tetragonal Ba3Mo2O7 (barium molybdenum oxide) (I4/mmm, no. 139) / r2SCAN / heat of formation -2.69 eV atom⁻¹
Mg2Pd9Be7 (Cmmm), (010) surface / RPBE / RPBE adsorption energy of C 4.44 eV / E_ads of CH3 (RPBE) 1.13 eV / ΔE(*C) − ΔE(*CH3) (GGA-RPBE) 3.31 eV
monoclinic LaLu3Cr6O24 (lanthanum lutetium chromium oxide) (C2, no. 5) / r2SCAN / electronic dielectric constant 3.84 / lowest optical phonon frequency ω_opt(Γ) 35 1/cm / highest Γ-point phonon frequency including LO–TO splitting 1037 1/cm
rock-salt LaSb (Fm-3m) / r²SCAN+rVV10 / volume 34.8 Å3/atom [experimental value: volume = 33.93 Å³/atom (diffraction)]
tetragonal AgZn2InTe4 (silver zinc indium telluride) (I-42m, no. 121), (102) facet / the study of adsorption in HSE06+D4 (starting from r²SCAN+rVV10's structures) / HSE06-D4 Ead of O 1.98 eV / HSE06-D4 Ead of S 0.54 eV / HSE06+D4 adsorption energy difference (O minus S) 1.43 eV
orthorhombic carborundum (Pbca, no. 61) / r²SCAN, without spin-orbit coupling, over all directions / me* 0.40 m_e [experimental value: SiC (alpha, wurtzite, P63mc): electron mass = 0.6 m_e (300 K)]
monoclinic Pr3RhTe4 (praseodymium rhodium telluride) (Cc, no. 9), (100) facet / r²SCAN+rVV10 / surface energy γ 0.83 J/m^2
rhombohedral NiGe(OH)6 (R-3, no. 148), neutral Vac_O / r²SCAN+U / change in total supercell magnetisation on introducing a vacancy 0.00 Bohr magnetons
SnGeTe2 (P21/m) / r²SCAN+rVV10 / modulus of rigidity 16 GPa / Young's modulus of elasticity 39 GPa
tetragonal Hf3Ni4Sb4 (hafnium nickel antimonide) (I-42m, no. 121) / HSE06 / computed energy gap 0.85 eV
orthorhombic Rb3Mg3CH3Br8 (Pnma, no. 62) / HSE06 / computed energy gap 4.72 eV
hexagonal Ir2SnSb (iridium tin antimonide) (P-6m2, no. 187), (20-21) facet / r2SCAN / surface energy γ 1.44 J/m^2
Mo2Pd (C2/m), no spin / r2SCAN / heat of formation -0.01 eV atom⁻¹
orthorhombic lithium zirconium oxide (Cmmm, no. 65) / r2SCAN / heat of formation -2.96 eV atom⁻¹ [experimental value: Li2ZrO3 (C2/c): formation enthalpy = -1762 kJ/mol (298 K, Kubaschewski's thermochemical tables)]
monoclinic Ca2Mg3ZnAs2P2 (Pm, no. 6) / HSE06 / computed energy gap 1.78 eV
tetragonal hafnium oxysulfide (P4/nmm, no. 129) / r2SCAN / bulk modulus B0 187 GPa
orthorhombic TiSn7O16 (titanium tin oxide) (Immm, no. 71) / r2SCAN / modulus of rigidity 100 GPa / Young's modulus of elasticity 259 GPa
LaAg4Sc3S8 (P3m1) / r2SCAN / calculated density 4.52 g/cm3 / energy relative to competing phases 51 meV atom⁻¹ / atomisation energy per atom 4.62 eV atom⁻¹
orthorhombic MgNb2O4 (magnesium niobium oxide) (Pnnm, no. 58) / r2SCAN / calculated density 5.83 g/cm3 / energy relative to competing phases -10 meV atom⁻¹ / atomisation energy per atom 6.46 eV atom⁻¹
O3-NaCrO2 (R-3m), ion: O, by: vacancy, directions: 1 / HSE06 (on a learned potential's structures, which DFT didn't relax again where its forces were small, with any size correction from that potential's own relaxations, and in HSE06's lattice) (remark: here with no correction for the supercell's size) / Em(V_O) along the lowest-barrier path (HSE06) 1.69 eV
Ca5LaCoGe5 (P21/m), (001) surface / r2SCAN / valence band maximum below the vacuum level 2.47 eV
rhombohedral potassium bismuthate (R-3, no. 148) / r2SCAN / heat of formation -1.29 eV atom⁻¹
orthorhombic Ti22Ta2O49 (titanium tantalum oxide) (Pmm2, no. 25) / r²SCAN+U / modulus of rigidity 59 GPa / Young's modulus of elasticity 162 GPa
CsRbPdGe2 (P42/mcm) / r²SCAN+rVV10 / heat of formation -0.06 eV atom⁻¹
trigonal La2SbF3 (P-3m1, no. 164) / r²SCAN+rVV10 / modulus of rigidity 32 GPa / Young's modulus of elasticity 87 GPa
A15 Mo3Pt / r2SCAN / total magnetic moment per atom 0.00 Bohr magnetons per atom
monoclinic SnIrI5 (tin iridium iodide) (P2_1, no. 4), (10-1) facet / r2SCAN / surface energy γ 0.03 J/m^2
Cs3Li2CuSeS2 (P21/m) / rev-vdW-DF2 / heat of formation -1.10 eV atom⁻¹
orthorhombic Ti3TaO2 (titanium tantalum oxide) (Cmcm, no. 63) / r2SCAN / heat of formation -1.78 eV atom⁻¹
LiHf2N3 (Immm) / r2SCAN / bulk modulus B0 200 GPa
double perovskite Sr2CdTeO6 / r2SCAN / modulus of rigidity 53 GPa / Young's modulus of elasticity 139 GPa
Zn3WN4 (Pmn21) / the study of doping limits (r²SCAN, against HSE06's band edges) / p-type dopability limit above the valence band edge 0.94 eV / depth of the n-type pinning level below the bottom of the conduction band 0.49 eV / lesser of the p-type doping limit above EV and the n-type doping limit below EC 0.49 eV